Computed values

compound & case & experiment & method & remark & highest Γ-point phonon frequency [cm⁻¹] \\
\hline
tetragonal cesium superoxide & (001) in-plane biaxial strain of -3.6% & unstrained CsO2 (I4/mmm): highest zone-centre phonon 1134 cm⁻¹ (powder, 295 K, Raman) & PET-OMAD-S (machine-learned potential) & without LO-TO splitting & 1184 \\